At the PBEsol level, the In_Ga defect in ScGaAl2O6 (R3) (substituted fraction x = 1/4) shows a lattice constant a of 5.014 Å, a lattice constant c of 13.25 Å, a mean distance from the doped site to its 6 nearest neighbours of 2.156 Å and a change in volume per atom of 1.454 %.

At the PBE level, Ge substituting for As (site 6 of 6) in Ga7AlAs8 (Cm) (6.25% Ge) shows a lattice constant a of 14.09 Å, a lattice constant b of 8.152 Å, a lattice constant c of 7.082 Å, a mean distance from the doped site to its 4 nearest neighbours of 2.473 Å and a change in volume per atom of 0.235 %.

At the PBE level, the C_N defect (site 7 of 7) in GaSc4Al2N7 (I4mm) (14.3% C doping) shows a lattice constant a of 3.151 Å, a lattice constant c of 30.32 Å, a mean distance from the doped site to its 6 nearest neighbours of 2.231 Å and a change in volume per atom of 1.924 %.

According to PBEsol, Cu3In2AlO6 (C2/m) has a lattice constant a of 11.58 Å, a lattice constant b of 3.137 Å, a lattice constant c of 9.399 Å, a density of 6.048 g/cm³, a mean distance to the nearest neighbour of 1.894 Å and a β of the conventional cell of 119.1 °.

According to r²SCAN, the B_P defect (next to 2 Mo and 4 Ta) in TaWMo2P4 (Pmm2) (12.5% B doping) has a lattice constant a of 3.191 Å, a lattice constant b of 3.226 Å, a lattice constant c of 11.19 Å, a mean distance from the doped site to its 6 nearest neighbours of 2.419 Å and a change in volume per atom of -2.641 %.

According to PBEsol, PdSeS (P2_1/c) has a lattice constant a of 5.670 Å, a lattice constant b of 7.682 Å, a lattice constant c of 5.575 Å, a density of 5.947 g/cm³, a mean distance to the nearest neighbour of 2.278 Å and a β of the conventional cell of 90.63 °.

According to PBEsol, the Se_I defect (4-fold site) in RbPb2I5 (I4/mcm) (5% Se doping) has a lattice constant a of 8.783 Å, a lattice constant c of 15.71 Å, a mean distance from the doped site to its 4 nearest neighbours of 3.112 Å and a change in volume per atom of -0.302 %.

At the rev-vdW-DF2 level, the Bi_W defect in WMoSe2Te2 (P3m1) (+2.25% (0001) epitaxial strain, dopant fraction 1/4) shows a lattice constant a of 3.463 Å, a lattice constant c of 13.63 Å, a mean distance from the doped site to its 6 nearest neighbours of 2.920 Å and a change in volume per atom of 1.399 %.

According to PBE, Co (Fm-3m) has a lattice constant a of 3.523 Å, a density of 8.954 g/cm³, a mean distance to the nearest neighbour of 2.491 Å and a shortest distance between two atoms of 2.491 Å. As measured, it has a = 3.544 Å (fcc, high-temperature phase) and a density of 8.8 g/cm³ (fcc, 298 K).

According to PBE, Sr substituting for Ca (5-fold site) in Ca4AlBi (P4mm) (1 in 16) has a lattice constant a of 4.881 Å, a lattice constant c of 8.501 Å, a mean distance from the doped site to its 5 nearest neighbours of 3.544 Å and a change in volume per atom of 1.177 %.

At the PBE level, the Sb_Si defect in c-elemental silicon (substituted fraction x = 1/32) shows a lattice constant a of 5.501 Å, a mean distance from the doped site to its 4 nearest neighbours of 2.586 Å and a change in volume per atom of 1.429 %.

According to PBE, Al substituting for Si (site 2 of 3) in Ge11Si3 (Cm) (1 in 9) has a lattice constant a of 6.992 Å, a lattice constant b of 4.033 Å, a lattice constant c of 23.13 Å, a mean distance from the doped site to its 4 nearest neighbours of 2.489 Å and a change in volume per atom of 0.528 %.

At the PBEsol level, CaPbTi2O6 (Pmm2) shows a lattice constant a of 3.764 Å, a lattice constant b of 7.598 Å, a density of 5.807 g/cm³, a mean distance to the nearest neighbour of 1.965 Å and a mean distance from Ti to its 5 nearest neighbours of 1.909 Å.

According to PBEsol, the F_O defect in nickelous oxide (NiO) (Fm-3m) (substituted fraction x = 1/16) (remark: doubtful: the cells may be in different spin or electronic states, so their differences needn't come from the stated change) has a lattice constant a of 4.136 Å, a mean distance from the doped site to its 6 nearest neighbours of 2.150 Å and a change in volume per atom of 3.115 %.

According to PBEsol, YCuAs2 (P4/nmm) has a lattice constant a of 3.867 Å, a lattice constant c of 9.696 Å, a density of 6.924 g/cm³, a mean distance to the nearest neighbour of 2.652 Å and a shortest distance between two atoms of 2.482 Å. Experiment gives YCuAs2 (P4/nmm) a = 3.888, c = 9.881 Å (293 K, diffraction).

At the PBEsol level, the Nb_Mo defect in molybdenum mononitride (MoN) (Amm2) (-3% (10-10) epitaxial strain, dopant fraction 1/16) shows a lattice constant a of 2.741 Å, a lattice constant b of 2.759 Å, a lattice constant c of 5.049 Å, a mean distance from the doped site to its 6 nearest neighbours of 2.142 Å and a change in volume per atom of 0.301 %.

According to r²SCAN, the Ge_P defect in Al3PAs2 (P3m1) (substituted fraction x = 1/4) has a lattice constant a of 3.991 Å, a lattice constant c of 9.738 Å, a mean distance from the doped site to its 4 nearest neighbours of 2.458 Å and a change in volume per atom of 1.398 %.

At the PBE level, CrH2 (Fm-3m) (remark: not the ground state) shows a lattice constant a of 4.111 Å.

At the r²SCAN level, the Si_Sb defect in Mg6GaSb (Pmm2) (substituted fraction x = 1/4) shows a lattice constant a of 5.010 Å, a lattice constant b of 6.112 Å, a lattice constant c of 5.528 Å, a mean distance from the doped site to its 12 nearest neighbours of 3.052 Å and a change in volume per atom of -1.946 %.

At the PBE level, the Al_Ni defect in B20 nickel monosilicide (6.25% Al doping) shows a lattice constant a of 4.556 Å, a mean distance from the doped site to its 7 nearest neighbours of 2.554 Å and a change in volume per atom of 2.506 %.

According to PBE, VCo2NiSi2 (Pmn2_1) has a lattice constant a of 3.638 Å, a lattice constant b of 5.671 Å, a lattice constant c of 6.839 Å, a density of 6.678 g/cm³, a mean distance to the nearest neighbour of 2.324 Å and a shortest distance between two atoms of 2.235 Å.

At the r²SCAN level, PbSrHf2O6 (P4/mmm) shows a lattice constant a of 4.112 Å, a lattice constant c of 8.226 Å, a density of 8.930 g/cm³, a mean distance to the nearest neighbour of 2.222 Å and a mean distance from Pb to its 12 nearest neighbours of 2.928 Å.

According to PBE+D3(BJ), the In_Mo defect (site 1 of 4) in ordered MoS1.25Se0.75 (P3m1) (substituted fraction x = 1/12) has a lattice constant a of 3.228 Å, a lattice constant c of 24.63 Å, a mean distance from the doped site to its 6 nearest neighbours of 2.671 Å and a change in volume per atom of 1.989 %.

At the PBEsol level, Ni substituting for Cu in delafossite CuRhO2 (R-3m) (1 in 7) shows a lattice constant a of 3.065 Å, a lattice constant c of 16.94 Å, a mean distance from the doped site to its 2 nearest neighbours of 1.814 Å and a change in volume per atom of -0.394 %.